First-principles data

B3LYP run on C15 GdFe₂ finished: Gd spin moment = 7.70 μ_B, Fe spin moment = 2.80 μ_B
DD-RSH-CAM with spin-orbit coupling run on CaNb2O6 in Pbcn, on the r2SCAN structure finished: calculated direct gap E_g^dir = 6.64 eV
r2SCAN run on rutile MnF₂ (remark: in its own antiferromagnetic order) finished: magnetization M = 0.00 μ_B/atom
HSEsol run on B2 YMg in Pm-3m finished: ΔH_f = -0.12 eV/atom [observed: formation enthalpy -25.2 kJ/mol, or -0.1306 eV/atom (powder)]
HSEsol run on RbSc(SeO₃)₂ in P6₃mc finished: calculated band-gap energy = 5.98 eV [observed: optical gap 4.9 eV (298 K, UV-vis diffuse reflectance)]
rev-vdW-DF2 run on NaCl-type InTe (remark: the same as its TO mode, since it is a metal in this method) finished: LO(Γ) frequency = 85.0 cm^-1
HSE06 run on bcc Fe in Im3̄m finished: cell volume per atom = 12.3 Å³ per atom [observed: volume 11.84 Å³/atom (diffraction)]
r2SCAN0 run on rock-salt LaSe in Fm-3m finished: cell volume per atom = 28.2 Å³ per atom [observed: volume 27.65 Å³/atom (diffraction)]
revPBE run on ZnWO₄ (zinc tungsten oxide) in P2/c finished: electronic dielectric constant = 5.07
PBEsol run on rhombohedral perovskite CsGeCl₃ finished: calculated direct gap E_g^dir = 1.37 eV
rev-vdW-DF2 run on GdPt2 in Fd-3m finished: cell volume per atom = 18.9 Å³ per atom [observed: volume 18.54 Å³/atom (diffraction)]
LC-ωPBE run on Li₂In₂GeS₆ in Cc, based on the r2SCAN crystal structure finished: calculated band-gap energy = 8.08 eV [observed: band gap 3.45 eV (powder)]
PBE0 run on demicheleite-(Cl) (BiSCl) in Pnma (remark: it relaxed far from the starting structure) finished: cell volume per atom = 28.7 Å³ per atom [observed: volume 25.33 Å³/atom (diffraction)]
vdW-DF-cx run on spinel CuV₂S₄ finished: Cu spin moment = 0.00 μ_B, V spin moment = 1.03 μ_B
PBE+D3 run on alpha′-NaV₂O₅ (remark: in its own antiferromagnetic order) finished: magnetization M = 0.00 μ_B/atom
PBE run on AuCu3-type UAl₃ finished: ΔH_f = -0.15 eV/atom [observed: formation enthalpy -105.5 kJ/mol (cubic, 298 K)]